DFT results

At the PBE level, a neutral vacant nitrogen site (site 4 of 4) in alpha-Si3N4 (28-atom host supercell, N-rich regime) (remark: doubtful: it includes the strain energy of another functional's geometry) shows a defect formation enthalpy ΔHf of 5.71 eV.

According to AM05, CuCrS2 [R3m] has a largest on-site spin moment of 2.600 μ_B. As measured, it has an ordered moment of 2.37 μB (for Cr, by neutron diffraction).

According to PBEsol, the (010) surface of FeB4 [Pnnm] (5.3 Å film) (remark: doubtful) has an E_vac − EF of 5.94 eV.

At the GFN1-xTB (tight binding) level, monoclinic B12P6As3BiSb2 [Pm, no. 6] shows a me* of 0.52 m₀.

At the PBEsol level, neutral interstitial hafnium in tetragonal HfO2 [P4_2/nmc, no. 137] (+2.25% biaxial (001) strain, 24-atom supercell, Hf-rich conditions) (remark: doubtful: it includes the strain energy of another functional's geometry) shows a defect formation enthalpy ΔHf of 3.82 eV.

At the PBEsol level, triclinic ZnCd3Se4O12 [P-1, no. 2] shows an energy relative to the composition-weighted average of CdSeO3 and ZnSeO3 in their Pnma forms of 4.560 meV per atom.

According to PBE, rhombohedral ScIn3Ga2Al2O12 [R3, no. 146] has an energy relative to the composition-weighted average of In2GaAlO6 and Sc2GaAlO6 in their R3 forms of 1.573 meV per atom.

According to PBEsol, neutral interstitial barium in orthorhombic Ba2AlSb [Amm2, no. 38] (32-atom cell, chemical potentials of the pure elements) (remark: doubtful: it includes the strain energy of another functional's geometry) has a defect formation enthalpy ΔHf of 1.22 eV.